Task: estimate the PET-OMat-S (machine-learned potential) result for a neutral Ga interstitial in GaAl3N4 (space group P3m1) (under +3% of biaxial strain in the (0001) plane, 32-atom cell, from the pure elements).
Answer: energy of formation 7.87 eV

Q: What does PET-OMAD-S (machine-learned potential) give for Pd2K3CsCl8 (space group No. 69)?
A: The transverse elastic wave velocity in the polycrystal is 1.597 km/s and the elastic Debye temperature θ_D is 169.0 K.

Task: estimate the PET-OMAD-S (machine-learned potential) result for neutral In on the Al site in AlInTe2 (space group No. 166) (28-atom host supercell, chemical potentials taken from the elemental phases).
Answer: energy of formation 0.18 eV

Task: estimate the r²SCAN result for Li2PbO3 (space group C2/c) (remark: doubtful: it includes the strain energy of another functional's geometry).
Answer: formation energy from the elements -1.65 eV per atom

Task: estimate the EAM (force field) result for the (010) surface of TaW2Mo2 (space group Fmm2) (6.8 Å film).
Answer: surface formation energy 2.29 J m⁻²

In experiments on MgGeN2 (Pna21), the band gap is 4.28 eV (film, optical transmittance).
Q: What does PW91 give for the (100) surface of orthorhombic MgGeN2 (space group Pna21) (5.5 Å film)?
A: The calculated minimum direct band gap is 1.653 eV.

Q: What does GGA-PBE give for a (110)-oriented Heusler AlRu2Nb surface (4.4 Å thick film)?
A: The surface formation energy is 2.38 J m⁻².

Task: estimate the GGA-PBE result for a (100)-oriented FeB-type hafnium monosilicide surface (6.9 Å thick film).
Answer: WF 2.90 eV

Task: estimate the GGA-PBEsol result for a (11-20)-oriented Cd2SnSe2Te surface (space group No. 164) (4.2 Å thick film).
Answer: IP 5.35 eV

Measurements on Ti2O3 (R-3c) find a work function of 3.9 eV (single crystal, (10-12) face, UHV cleaved).
Q: What does GGA-PBE give for a (0001)-oriented α-dititanium trioxide surface (9.3 Å thick film)?
A: The WF is 2.50 eV.

Q: What does r²SCAN give for a (010)-oriented NbTiB2 surface (space group No. 38) (8.2 Å thick film)?
A: The average distance from each atom to its closest neighbor is 2.049 angstrom, the extent of the slab's atomic coordinates along the surface normal is 6.488 angstrom and the minimum nearest-neighbour distance is 1.750 angstrom.

Task: estimate the GGA-PBE result for Al substituting for Zn (next to 3 Au) in Zn2AgAuMg2 (space group No. 187) (1 out of 12).
Answer: lattice parameter a 4.530 angstrom, lattice parameter c 5.952 angstrom, ⟨d_NN⟩ (dopant site, 3-fold coordination) 2.569 angstrom and change in cell volume per atom 0.587 %

Task: estimate the r²SCAN result for BaCaHf2O6 (space group I-42m).
Answer: m_e* 0.85 m₀

Task: estimate the DFT-LDA result for a 2D slab of MoWTe4 (space group No. 31) (2 layers thick).
Answer: WF 4.77 eV

Task: estimate the MACE-MPA-0 (machine-learned potential) result for a (100)-oriented Al3InAs4 surface (space group No. 139) (8.1 Å thick film).
Answer: surface formation energy 0.31 J m⁻²

Q: What does PW91 give for a (001)-oriented cubic scandium(III) nitride surface (6.8 Å thick film) (remark: doubtful: it includes the strain energy of another functional's geometry)?
A: The surface formation energy is 1.29 J m⁻².

Task: estimate the DFT-LDA result for NbTi3N4 (space group No. 166).
Answer: mean density of states in a window of roughly ±0.4 eV centred on E_F 0.398 states/eV per atom

Q: What does r²SCAN give for MgHgSe2 (space group R3m)?
A: The average volume per atom is 27.9 Å^3/atom.

Task: estimate the GGA-PBEsol result for O substituting for N (next to 2 Hf and 4 Zr) in ZrHf3N4 (space group No. 123) (1 out of 16).
Answer: substitution energy -1.18 eV

Q: What does GGA-PBEsol give for a neutral P vacancy (site 1 of 2) in Al5P3Sb2 (space group I-4m2) (30-atom cell)?
A: The calculated E_gap (HOMO-LUMO) is 0.000 eV.

Task: estimate the MACE-MPA-0 (machine-learned potential) result for NaGaSiGeO6 (space group C2).
Answer: bulk modulus B_0 101 GPa

Q: What does GGA-PBE give for a slab model of the (001) surface of indium monophosphide (~14 Å thick, outermost In replaced by B)?
A: The WF is 5.84 eV.

Task: estimate the rigid-ion Morse (force field) result for a (11-20)-oriented ZnMgO2 surface (space group No. 166) (4.6 Å thick film).
Answer: surface formation energy 2.01 J m⁻²

Task: estimate the HSE06@PBE result for a slab model of the (10-10) surface of cadmium(II) telluride (~12 Å thick, outermost Te replaced by S).
Answer: electron affinity 4.17 eV